Within r²SCAN+SOC, the (001) face of Nb₆Mo₅Ge [Immm, no. 71] (slab thickness = 20.3 Å) is found to have a work function of 4.8 eV.
Within HSE, the (112̄0) face of BaThSb₂ [R3̄m, no. 166] (slab thickness = 11.5 Å) is found to have a calculated smallest direct gap of 0.358 eV.
Ru₆Ta₅MoNi₄ [Fmm2, no. 42] was studied in r²SCAN+rVV10, where its calculated band gap equals 0.0 eV.
Within PET-OMat-S (machine-learned potential), ZrTi₃Co₄Ge₄ [Pm, no. 6] is found to have a shear modulus (Hill average) of 74.04 GPa, a Young's modulus (Hill average) of 191.3 GPa, a highest zone-centre vibration of the computed cell of 301.3 cm⁻¹, an energy of mixing from ZrCoGe and TiCoGe in the Pnma structure of 8.184 meV/atom, a Poisson's ratio (Hill average) of 0.292 and a longitudinal speed of sound in a polycrystal of 5.856 km/s.
Within HISS, the (11-20) surface of RbK3Na2As2 [P3m1] (5.3 Å film) is found to have a calculated band gap of 0.7 eV.
VGeO₄ [I4₁md, no. 109] was studied in CHGNet 0.3.0 (machine-learned potential), where its shear modulus (Hill average) equals 75.04 GPa, its Young's modulus (Hill average) equals 197.9 GPa, its elastic constant C11 equals 331.3 GPa, its elastic constant C12 equals 37.39 GPa, its elastic constant C13 equals 149.4 GPa and its elastic constant C33 equals 331.8 GPa.
ScAl₅N₆ [P3m1, no. 156] was studied in DD-r²SCANH, where its calculated widest gap near the Fermi level equals 5.028 eV and its calculated gap between filled and empty levels equals 5.028 eV.
A neutral Al(Ti) center in Ti₆Ru₇Al₁₆ [Fm3̄m, no. 225] (29-site supercell, all Δμ = 0 relative to the elemental phases) was studied in MACE-MPA-0 (machine-learned potential), where its formation energy equals -0.2 eV.
Within vdW-DF3-opt2, a sheet of kermesite (Sb2OS2) [P-1] (1 layer) is found to have a calculated band gap of 1.8 eV.
A neutral O vacancy (next to 1 Fe) in YFe2O4 [C2/m] (28-atom cell, from the pure elements) was studied in HSE (remark: doubtful: it includes the strain energy of another functional's geometry), where its formation energy equals 3.2 eV.
The (10-10) surface of ThNF [R-3m] (5.7 Å film) was studied in GGA-PBEsol, where its calculated smallest direct gap equals 0.691 eV. When bulk ThNF (R-3m) is measured, the band gap is 3.0 eV (approximate experimental value).
RaAg₂SnSe₄ [I222, no. 23] was studied in PET-MAD-S 1.6 (machine-learned potential), where its lowest optical phonon at the zone centre (negative if imaginary) equals 33.31 cm⁻¹.
Within r²SCAN, the (10-10) surface of TaV2 [P63/mmc] (8.7 Å film) is found to have a work function of 4.2 eV.
Within r²SCAN+rVV10, the (100) surface of Al5P3Sb2 [Imm2] (8.1 Å film) (remark: doubtful: it includes the strain energy of another functional's geometry) is found to have a surface energy of 0.9 J/m².
Within rMS-RPBEl, In₂Al₅As₄Sb₃ [Cm, no. 8] is found to have a calculated gap between filled and empty levels of 0.015 eV.
The (010) face of TiMo [Pmmn, no. 59] (slab thickness = 7.9 Å) was studied in EAM (force field), where its surface energy equals 2.0 J/m².
Within r²SCAN, a Si(Pt) center in NiAs-type PtSn (sublattice concentration 1/16) is found to have a lattice constant a of 4.156 Å, a lattice constant c of 5.454 Å, a mean distance from the doped site to its 8 nearest neighbours of 2.758 Å and a change in volume per atom of 0.526 %.
Ca2ZrSnP2N2 [P2/m] was studied in MACE-MPA-0 (machine-learned potential), where its volume equals 18 Å³ per atom.
Within optB88-vdW, a Ta(Nb) center (next to 4 Ge, 4 Nb, 4 Ni and 1 Si) in Nb₂Ni₂GeSi [P4mm, no. 99] (sublattice concentration 1/8) is found to have a density of states within about 0.4 eV of the Fermi level of 0.714 states/eV per atom.
Within r²SCAN, a Co(Pd) center in Y₃Pd₂Sn₃ [P31m, no. 157] (sublattice concentration 1/6) is found to have a lattice constant a of 7.592 Å, a lattice constant c of 3.725 Å, a mean distance from the doped site to its 9 nearest neighbours of 2.875 Å and a change in volume per atom of -1.178 %.
Within GGA-PBEsol, a neutral Arᵢ center in NbSeO₅ [P1, no. 1] (supercell of 28 atoms) is found to have a largest shift of a host atom of 0.901 Å.
Within HSE, an In(Ga) center in V₃Ga₂C [P4₁32, no. 213] (sublattice concentration 1/8) (remark: doubtful: it includes the strain energy of another functional's geometry) is found to have a substitution energy of 1.5 eV.
A neutral Ru-on-Al antisite in RuAl12 [Im-3] (26-atom cell, Al-rich) was studied in HSE (remark: doubtful: it includes the strain energy of another functional's geometry), where its formation energy equals 1.9 eV.
A neutral Ag-on-Pd antisite in La3Pd2Ag [R-3c] (24-atom cell) was studied in r²SCAN+D3(BJ)-ATM, where its density of states within about 0.4 eV of the Fermi level equals 0.881 states/eV per atom.
Within SOGGA, α-polonium is found to have a density of states within about 0.2 eV of the Fermi level of 0.583 states/eV per atom and a mean Fermi velocity of 15.88 10⁵ m/s.
Within MS-PBEl, the (110) face of In₆HgTe₄ [P1̄, no. 2] (slab thickness = 4.0 Å) is found to have an electron affinity of 4.0 eV.
Ba2NCl [R-3m] was studied in DD-PBE0, where its calculated widest gap near the Fermi level equals 2.415 eV and its calculated gap between filled and empty levels equals 2.415 eV.
Within MACE-MPA-0 (machine-learned potential), BaGeOsO₆ [P312, no. 149] is found to have a bulk modulus of 85 GPa.
The (101̄0) face of Ni₅Al [P6̄2m, no. 189] (slab thickness = 14.9 Å) was studied in r²SCAN+rVV10 (remark: doubtful: it includes the strain energy of another functional's geometry), where its surface energy equals 2.9 J/m².
Within GGA-PBEsol, BaSr₂Fe₂SnO₉ [P3̄m1, no. 164] is found to have a shear modulus (Hill average) of 86.12 GPa, a Young's modulus (Hill average) of 216.5 GPa, an elastic constant C11 of 267.6 GPa, an elastic constant C12 of 94.18 GPa, an elastic constant C13 of 84.22 GPa and an elastic constant C33 of 276.9 GPa.
Within HSE06+D3, BaSbSe₂F [P2₁/c, no. 14] is found to have a volume of 28 Å³ per atom. In experiments on BaSbSe2F (P-1), the volume is 26.88 Å³/atom (293 K, diffraction).
Within HISS, the (112̄0) face of ZnMoN₂ [P6₃/mmc, no. 194] (slab thickness = 7.2 Å) (remark: doubtful: it includes the strain energy of another functional's geometry) is found to have a surface energy of 2.8 J/m².